First-principles data

formula; symmetry; case; method; remark; result; experiment
HfPtAl; P-62m; (11-21) surface; RPBE; -; non-dissociative CO adsorption energy with the RPBE functional -1.50 eV; -
CaFe2O4-type BaLa2O4; -; (001) slab; r2SCAN; -; "electron affinity χ from a semilocal functional 1.19 eV; ionization potential (semilocal DFT) 4.78 eV"; -
orthorhombic Tb3Pt4Si4; Immm, #71; neutral terbium vacancy; r2SCAN; 4f moments left out; change in total supercell magnetisation on introducing a vacancy 0.00 μB; -
orthorhombic Sr2CuZn2; Cmcm, #63; (010) slab; RPBE; relaxed again to a volume 10% larger than its try's; DFT-RPBE adsorption energy E_ads of H -0.17 eV; -
tetragonal MgZr8; I4/mmm, #139; (100) slab; r2SCAN; -; E_surf 1.6 J m⁻²; -
monoclinic Ti8C4O3; C2/m, #12; -; r2SCAN; -; "shear modulus G 144 GPa; Young's modulus 355 GPa"; -
monoclinic Sm2MgPdO6; P2_1/c, #14; nitrogen dopant on an oxygen site; r2SCAN, against HSE06's band edges; 4f levels left out; "depth of the donor charge transition level from the CBM 2.15 eV; acceptor CTL w.r.t. VBM 2.11 eV; distance of the deepest charge transition level from the closer band edge 1.31 eV"; -
Sr2NiMoO6; I4/m; -; r2SCAN+U+rVV10; -; "largest atom-resolved magnetic moment 1.70 μB; μ_0M 0.00 T; energy gain of the FM state over the most stable alternative spin configuration -18 meV per magnetic atom"; ordered moment 1.92 μB (for Ni, 2 K, neutron powder diffraction)
brownmillerite (tetracalcium aluminoferrite); -; -; r2SCAN+U; -; net magnetic moment μ 0.0 Bohr magnetons per atom; -
cubic Ti6ZnSb; Pm-3, #200; (312) slab; r2SCAN; -; E_surf 1.8 J m⁻²; -
RbAsCl4; P21/c; -; r2SCAN+rVV10; -; enthalpy of formation -1.4 eV per atom; -
orthorhombic Ni3Bi2Sb; Cmcm, #63; -; r2SCAN; -; enthalpy of formation -0.1 eV per atom; -
alpha-gadolinium molybdate; -; -; r2SCAN+U+rVV10; the magnetic order is undecided; "largest atom-resolved magnetic moment 6.88 μB; μ_0M 0.71 T; energy gain of the FM state over the most stable alternative spin configuration 0.0 meV per magnetic atom"; -
tetragonal Er4Sb3Se; I4/mmm, #139; -; r2SCAN+rVV10; 4f moments left out; net magnetic moment μ 0.0 Bohr magnetons per atom; -
tetragonal Fe11Pt5; P4/mmm, #123; (101) slab; r2SCAN; -; E_surf 1.9 J m⁻²; -
Zn3In2Te6; R3; -; DD-r2SCANH with spin-orbit coupling; -; calculated band gap 1.5 eV; -
tetragonal Ta3Mo4; I4/mmm, #139; (110) slab; r2SCAN; -; work function 4.6 eV; -
Ti2NbC2; C2/c; -; PBEsol; -; net magnetic moment μ 0.0 Bohr magnetons per atom; -
cubic Pd7Ge; Fm-3m, #225; (100) slab; RPBE; -; E_surf 1.2 J m⁻²; -
monoclinic Bi5TiNbWO15; C2, #5; -; r2SCAN; -; enthalpy of formation -2.0 eV per atom; -
PbTi3O7; P21/m; (100) surface; r2SCAN+rVV10; -; E_surf 0.9 J m⁻²; -
rhombohedral magnesium metastannate; R3c, #161; -; HSE06; -; calculated band gap 4.1 eV; MgSnO3 (phase not stated): optical gap 3.38 eV (film, direct allowed, spray-deposited from 1:1 Mg:Sn solution, annealed at 500 C, Tauc plot)
Be4Te3Se; P-4m2; -; r2SCAN+rVV10; -; "shear modulus G 46 GPa; Young's modulus 111 GPa"; -
trigonal Y3C2; P-3m1, #164; (0001) slab; rev-vdW-DF2; -; work function 3.6 eV; -